Computed values

Mn₂IrRh₂PtAl₂ (P4̄m2), ordered P4̄m2 structure with 67% unlike-atom pairs by r2SCAN → volume 13.8 Å^3/atom
ZrCuAl (P6̄2m) by PET-OMAD-S (machine-learned potential) → volume 16.2 Å^3/atom
Mo₂Re₂S₃Te₅ (P3m1), 1 GPa by r²SCAN+rVV10 → volume 22.0 Å^3/atom
VMnFeGa (P4₂/mmc) by SevenNet-0 (machine-learned potential) → volume 11.9 Å^3/atom
Cd₂Pb (Fm3̄m) by PET-OMat-S (machine-learned potential) → volume 30.7 Å^3/atom
VNi₇Ge₂ (I4/mmm), 2 GPa by r2SCAN → volume 12.1 Å^3/atom
AgScInAl (Pmmm), -0.75% uniaxial strain along [010] by MACE-MPA-0 (machine-learned potential) → volume 19.6 Å^3/atom
UCuSn (P6₃/mmc), +3% equibiaxial strain in (0001) by PBEsol → volume 19.7 Å^3/atom
scheelite-type yttrium orthovanadate (I4₁/a), -2.4% equibiaxial strain in (100) by PET-OMat-S (machine-learned potential) → volume 11.9 Å^3/atom [lab value: unstrained YVO4 (I41/amd): volume 13.28 Å³/atom (diffraction)]
post-aragonite calcium carbonate (Pmmn), 8 GPa by rSCAN → volume 9.6 Å^3/atom [lab value: CaCO3 (R-3c) at ambient pressure: volume 12.29 Å³/atom (298 K, diffraction)]
C15H10O2 (P-1), at 1 GPa by HSE06+D3(BJ) → volume 8.8 Å^3/atom [lab value: C15H10O2 (P-1) at ambient pressure: volume 9.78 Å³/atom (296 K, diffraction)]
CdGa₄As₄Se (R3m), +3% strain applied along the [112̄0] axis by r2SCAN → volume 24.2 Å^3/atom
YLuMg₂P₂O₂ (P2/m) by PBEsol → volume 17.0 Å^3/atom
Zr₂Hf₂PtSe₁₀ (P3m1), -0.75% strain applied along the [112̄0] axis by rev-vdW-DF2 → volume 24.2 Å^3/atom
Ti₂Co₄ZnAl (P4/mmm) by PBEsol → volume 11.8 Å^3/atom
alpha-Bi₂SeO₅ by rVV10 → volume 16.4 Å^3/atom [lab value: volume 15.91 Å³/atom (293 K, diffraction)]
Hf₄ZrBN₄ (I4/m) by vdW-DF2 → volume 12.9 Å^3/atom
In₅AlP₅Sb (Pmm2) by PBEsol → volume 25.8 Å^3/atom
YFe₂N₆ (P6/mmm) by PBEsol → volume 9.4 Å^3/atom
Cu2O (Imma) by PET-MAD-S 1.6 (machine-learned potential) (remark: doubtful: it relaxed to a cell whose proportions differ from the given one's by over 8%) → volume 13.2 Å^3/atom [lab value: Cu2O (Pn-3m): volume 12.96 Å³/atom (diffraction)]
AuNi₂InSb (P3m1) by mBEEF → volume 16.7 Å^3/atom
BaSrIn₂Al₂Te₈ (P422) by PET-MAD-S 1.6 (machine-learned potential) → volume 36.7 Å^3/atom
Sr₂MgTe₃ (P3̄m1) by WC → volume 32.7 Å^3/atom
LaAgZn₂Si (Imm2) by PBEsol → volume 19.0 Å^3/atom
WTi2Mo2C5 (R3m), -3.6% biaxial strain in the (0001) plane by PET-OMat-S (machine-learned potential) → volume 9.9 Å^3/atom
C₁₂H₄F₄Cl₂Se₂ (P1̄) by HSE06+D3 → volume 14.0 Å^3/atom
Sr2CoGe (R3m), +2% uniaxial strain along [0001] by SG4 → volume 30.5 Å^3/atom
Cu8SF6 (R-3) by PBEsol → volume 11.8 Å^3/atom
NbW₂S₃Se₃ (P3m1) by r²SCAN+D3(BJ) → volume 19.6 Å^3/atom
C₆H₁₄N₂ (P2₁/c), +1.5% equibiaxial strain in (001) by HSE06+D3 → volume 7.7 Å^3/atom [lab value: unstrained C6H14N2 (P21/c): volume 8.18 Å³/atom (220 K, diffraction)]
C₁₄H₁₀N₄S₄ (C2/m), -3.6% strain applied along the [001] axis by rVV10 → volume 10.9 Å^3/atom
ordered Ga₀.₂₅Al₀.₇₅P (Pmm2), -0.75% equibiaxial strain in (100) by SevenNet-0+D3(BJ) (machine-learned potential) → volume 20.1 Å^3/atom